Calculated properties

simple cubic bismuth
functional: MS2
volume: 33.3 Å³/atom
measured: Bi (R-3m): volume 35.07 Å³/atom (78 K, diffraction)